{"compound": "diamond cubic Si", "space_group": "Fd-3m", "method": "GW (G0W0 from PBE)", "calculated lowest direct bandgap [eV]": 3.203, "observed": "smallest direct gap 3.4 eV (298 K, at Γ)"}
{"compound": "alpha-quartz SiO2", "method": "HSE06@PBE", "calculated lowest direct bandgap [eV]": 8.151, "observed": "SiO2 (P42/mnm): optical gap 8.75 eV (single crystal, 290 K, optical absorption threshold)"}
{"compound": "Ga2AlAs2Sb", "space_group": "Cm", "system": "+0.75% shear strain between [001] and [010]", "method": "PBEsol", "remark": "doubtful: the gap is so narrow that the bands may be crossed or inverted", "calculated lowest direct bandgap [eV]": 0.030}
{"compound": "ordered In0.5Ga0.5AlSe3", "space_group": "Cm", "system": "ε_biax = +1.2% in the (001) plane", "method": "PBE", "calculated lowest direct bandgap [eV]": 1.335}
{"compound": "ordered La4N2S1.5Se1.5", "space_group": "Pm", "system": "ε_biax = -1.5% in the (001) plane", "method": "HSE06@PBE", "calculated lowest direct bandgap [eV]": 2.395}
{"compound": "Pb5Cl2Br8", "space_group": "P4/n", "system": "on the lattice of Ba5Cl2Br8", "method": "HSE06@PBE", "calculated lowest direct bandgap [eV]": 3.578}
{"compound": "RbPbI2Br", "space_group": "Pmmm", "system": "at a pressure of 6 GPa", "method": "optB88-vdW", "calculated lowest direct bandgap [eV]": 1.863}
{"compound": "2H-SnS2", "space_group": "P-3m1", "method": "HSE06@PBE", "calculated lowest direct bandgap [eV]": 2.545, "observed": "smallest direct gap 2.88 eV (CdI2 type (C6), direct transition, optical absorption)"}
{"compound": "CsLiTa2O6", "space_group": "Amm2", "method": "TPSS", "calculated lowest direct bandgap [eV]": 3.340}
{"compound": "B1 PbS", "system": "+0.75% [001] uniaxial strain", "method": "GW (G0W0 from PBE)", "calculated lowest direct bandgap [eV]": 0.648, "observed": "unstrained PbS (rocksalt, Fm-3m): smallest direct gap 0.41 eV (300 K)"}
{"compound": "SnSi5", "space_group": "P3m1", "system": "+1% biaxial strain in the (0001) plane", "method": "GW (G0W0 from PBE)", "calculated lowest direct bandgap [eV]": 0.808}
{"compound": "Ge2Bi2Te5", "space_group": "Cm", "method": "PBEsol", "remark": "doubtful: the k-points may have missed a band edge, or a crossing of bands", "calculated lowest direct bandgap [eV]": 0.328}